Calculated properties

hcp Gd (No. 194), (0001) surface, 8.5 Å thick film | GGA-PBEsol | total magnetic moment per atom: 7.8 Bohr magnetons per atom
TiNbInC (P-6m2), (11-20) surface, 7.9 Å film | GGA-PBEsol | WF: 3.7 eV
GeC (P3m1), neutral C vacancy (site 3 of 5), 30-atom cell, C-rich | GGA-PBEsol | formation energy: 2.5 eV
SnGeSi14 (No. 111), neutral interstitial Sn (Sn(i)), pure-element reservoirs, 32-atom supercell | SevenNet-0 (machine-learned potential) | formation energy: 2.8 eV
Sr3LaSi8 (No. 155), Ge dopant on a Si site (GeSi) (site 1 of 2), substituted fraction x = 1/16 | r2SCAN+SOC (remark: doubtful: it includes the strain energy of another functional's geometry) | ΔE_sub: -0.1 eV
Ba4Ti3SnO12 (No. 160) | GGA-PBE | volume per atom: 14 Å³/atom
MgZn5O6 (P31m) | GGA-PBEsol | frequency of the lowest Γ-point optical mode (negative values denote imaginary frequencies): 95.15 cm^-1
Ti8C5 (No. 166), O dopant on a C site (OC) (site 2 of 3), substituted fraction x = 1/10 | r²SCAN | ΔE_sub: -4.0 eV
TiTaSi4 (No. 11) | GGA-PBEsol | density of states N(E) averaged over approximately EF ± 0.4 eV: 0.405 states/eV per atom
Hf3TaNb2N6 (No. 156), Ti dopant on a Hf site (TiHf) (site 1 of 3), substituted fraction x = 1/12 | LDA | density of states N(E) averaged over approximately EF ± 0.4 eV: 0.302 states/eV per atom
stishovite (SiO2) (No. 136), (100) surface, 6.4 Å thick film | BKS (force field) | surface energy γ: 3.0 J m-2 [experiment: SiO2 (phase not stated): mean surface energy = 0.287 J/m²]
NiPt3Pd2Au2 (Fmm2) | GGA-PBE | average distance between Ni and its 12 nearest neighbours: 2.800 Å
PbFCl-type BiOBr, neutral interstitial H atom (H(i)), 24 atoms per supercell | r2SCAN+D4 | calculated widest DOS gap near the Fermi level EF: 2.361 eV | calculated HOMO-LUMO energy gap ΔEHL: 0.000 eV [experiment: undoped BiOBr (P4/nmm): band gap = 2.7 eV]
FeNiZnSn (P4mm) | WC (remark: doubtful: it includes the strain energy of another functional's geometry) | E_f: 0.1 eV/atom
AuInO2 (No. 166) | LDA | density of states N(E) averaged over approximately EF ± 0.4 eV: 0.187 states/eV per atom
WC-type NbN (P-6m2), Ta substituting for Nb, 25% Ta | r²SCAN | density of states N(E) averaged over approximately EF ± 0.4 eV: 0.084 states/eV per atom
BaLa2ZrO6 (No. 14), (001) surface, 6.0 Å thick film | MACE-MPA-0 (machine-learned potential) | surface energy γ: 0.7 J m-2
Si4C3Ge (No. 38), neutral vacancy on the Si sublattice (VSi) (next to 4 C), 48 atoms per supercell | r2SCAN+rVV10 | density of states N(E) averaged over approximately EF ± 0.4 eV: 0.169 states/eV per atom
FePd (No. 166), Ru dopant on a Fe site (RuFe), substituted fraction x = 1/16 | PET-OMat-S (machine-learned potential) | ΔE_sub: 0.7 eV
AlHfN2F (No. 187), (11-20) surface, 11.6 Å thick film | PBE0@PBE | IP: 5.1 eV
PbF2 (No. 92), (001) surface, 6.0 Å thick film | r²SCAN | nearest-neighbor distance averaged over all atoms: 2.331 Å | geometric slab thickness excluding atomic radii: 4.022 Å | shortest interatomic contact: 2.289 Å
Si9Ge3N16 (No. 1), neutral antisite Ge on the Si sublattice (GeSi) (site 9 of 9), pure-element reservoirs, 28-atom supercell | AM05 (remark: doubtful: it includes the strain energy of another functional's geometry) | formation energy: 2.6 eV
L10 FePt (P4/mmm), neutral Fe-on-Pt antisite, under +1.6% of biaxial strain in the (001) plane, 32-atom cell | GGA-PBE | density of states N(E) averaged over approximately EF ± 0.4 eV: 0.842 states/eV per atom | spin polarisation near the Fermi level: -53.47 % | total spin magnetic moment of the cell: 56.25 μ_B | max. atomic spin moment ms: 2.993 μ_B
Sr2HfSnO6 (No. 87), (100) surface, 11.5 Å thick film | GGA-PBE | IP: 6.0 eV
SnGe4Si (Imm2), (010) surface, 4.1 Å film, hydrogen-capped | GGA-PBE (remark: doubtful: it includes the strain energy of another functional's geometry) | surface formation energy with respect to the bulk and H2 molecules: 0.307 J m-2
La2SO6 (No. 15), (001) surface, 8.1 Å thick film | LDA | IP: 5.2 eV
TiNbCN (P3m1), (11-20) surface, 7.4 Å film | GGA-PBEsol | WF: 3.7 eV
orthorhombic PtSi, (010) surface, 3.6 Å thick film | r2SCAN+rVV10 | density of states N(E) averaged over approximately EF ± 0.4 eV: 0.534 states/eV per atom
WGeSi (Cmmm) | r²SCAN | density of states N(E) averaged over approximately EF ± 0.2 eV: 0.132 states/eV per atom
SnSSe (No. 11), nanosheet, 3L | LDA | calculated bandgap: 0.6 eV [experiment: SnSSe (alloy, P-3m1): band gap = 1.59 eV (nanostructure, diffuse reflectance)]
BaTaAu4Al4 (No. 99) | GGA-PBE | density of states N(E) averaged over approximately EF ± 0.4 eV: 0.492 states/eV per atom
Hf2TeSe3 (No. 164) | rev-vdW-DF2 | density of states N(E) averaged over approximately EF ± 0.4 eV: 0.123 states/eV per atom